crystal & symmetry & case & theory & remark & result & lab value \\
\hline
Mg$_{3}$Pb$_{3}$S$_{2}$Se$_{4}$ & P-3m1 & - & HSE12s & - & computed smallest valence-to-conduction band gap at the same k-point 1.305 eV & - \\
Fe3GaN & Cmcm & - & hybrid DFT (HSE06) & - & magnetic moment per atom 1.91 μB/atom & - \\
Sn$_{2}$CdMgCs$_{4}$ & C2/m & - & SOGGA & - & Debye temperature from elastic wave velocities 107.9 K & - \\
AuMnO2 & R-3m & - & DFT (r2SCAN) & - & D(E) averaged from about 0.2 eV below to about 0.2 eV above E$_{F}$ 0.427 states/eV per atom; Fermi velocity averaged over the Fermi surface 2.430 10⁵ m/s; spin polarization ratio near the Fermi energy 100 %; largest atomic spin magnetic moment 3.889 μ_B & - \\
NiFeRh$_{4}$Zr$_{2}$ & Cmmm & - & MACE-MPA-0 (machine-learned potential) & - & atomic volume 15.3 A^3/atom & - \\
HfLa$_{2}$CaO$_{6}$ & R-3 & - & hybrid DFT (HSE06) & - & computed smallest valence-to-conduction band gap at the same k-point 6.192 eV; optical transition energy (median) 10.31 eV & - \\
IrK$_{4}$S$_{4}$ & C2/m & - & DFT (r2SCAN) & not the ground state & softest optical mode frequency at q = 0 (negative if unstable) 64.18 cm⁻¹ & - \\
Ca3Cu2Hg2P4 & P-3m1 & - & BEEF-vdW & - & single-crystal elastic constant C33 77.40 GPa; single-crystal elastic constant C44 24.12 GPa; ν$_{VRH}$ 0.256; longitudinal wave velocity of the polycrystalline aggregate 4.264 km/s; transverse wave speed c$_{T}$ in a polycrystalline solid 2.441 km/s; Debye temperature from elastic wave velocities 292.4 K & - \\
L11 CuPt & - & - & DFT (r2SCAN) & - & a-axis length 2.717 Å; unit-cell edge length c 12.81 Å; crystallographic density D$_{x}$ 15.73 g/cm³; average distance from each atom to its closest neighbor 2.649 Å; smallest first-neighbour distance of platinum 2.649 Å; d$_{max}$ from Pt to its first coordination shell 2.717 Å & a = 2.7, c = 12.9 Å (L1_1 (rhombohedral, ordered)); CuPt (hongshiite, R-3m): density 15.75 g/cm³ \\
Al$_{3}$Ga$_{2}$NP$_{4}$ & R3m & - & GFN1-xTB (tight binding) & - & atomic volume 20.0 A^3/atom & - \\
zircon-type HfSiO$_{4}$ & - & -0.5% [001] uniaxial strain & DFT (r2SCAN) & - & energy relative to the unstrained structure 0.400 meV per atom; axial stress under uniaxial loading (tensile positive) -2.109 GPa & - \\
Al$_{4}$AsSb$_{3}$ & I-42m & - & DFT (r2SCAN) & - & electron effective mass 0.24 m0 & - \\
B$_{2}$Al$_{5}$P$_{7}$ & R3m & P = 6 GPa & DFT (PBEsol) & - & atomic volume 16.9 A^3/atom & - \\
In$_{2}$Hf$_{5}$N$_{3}$ & R-3m & - & DFT (r2SCAN) & - & formation enthalpy -1.28 eV atom⁻¹ & - \\
Ni$_{3}$Fe$_{4}$ & I4/mmm & -2.4% [001] uniaxial strain & DFT (PBEsol) & doubtful: the average over energy may be far from the value at the Fermi level itself, and can even change the other way & D(E) averaged from about 0.2 eV below to about 0.2 eV above E$_{F}$ 0.949 states/eV per atom; spin polarization ratio near the Fermi energy -15.45 % & - \\
Ga$_{2}$Mg$_{2}$S$_{5}$ & P-3m1 & under biaxial strain of +2% in the (0001) plane, other dimensions fixed & sX-LDA & - & computed smallest valence-to-conduction band gap at the same k-point 1.811 eV; energy relative to the unstrained structure 6.664 meV per atom; mean in-plane stress σ$_{∥}$ (positive = tensile) 3.095 GPa & - \\
RuLaGe$_{3}$ & I4mm & - & DFT (PBEsol) & - & computed bandgap energy 0.00 eV & - \\
C$_{6}$H$_{11}$NO$_{5}$ & P1 & - & r²SCAN+D3(BJ) & - & d$_{max}$ from N to its first coordination shell 1.051 Å & - \\
GaInS$_{2}$Se & Cm & - & TASK & - & directionally averaged hole effective mass (harmonic mean) 0.946 m0 & - \\
Zn$_{4}$RbAs$_{3}$ & P4/mmm & - & MACE-MPA-0 (machine-learned potential) & - & atomic volume 23.5 A^3/atom & volume 22.52 Å³/atom (200 K, diffraction) \\
NiZr$_{2}$GeSi & C2/m & under biaxial strain of -2.4% in the (001) plane & r²SCAN+rVV10 & - & D(E) averaged from about 0.2 eV below to about 0.2 eV above E$_{F}$ 0.514 states/eV per atom & - \\
FeRhZr$_{4}$ & I422 & - & PET-OMat-S (machine-learned potential) & - & formation enthalpy -0.34 eV atom⁻¹ & - \\
NiCoFe$_{14}$ & I4/mmm & under biaxial strain of +2% in the (001) plane & MEAM (force field) & - & energy relative to the unstrained structure 6.051 meV per atom; mean in-plane stress σ$_{∥}$ (positive = tensile) 4.125 GPa & - \\
Zn$_{2}$SnPb$_{2}$Se$_{5}$ & I4mm & - & HSE12s & - & computed smallest valence-to-conduction band gap at the same k-point 1.256 eV & - \\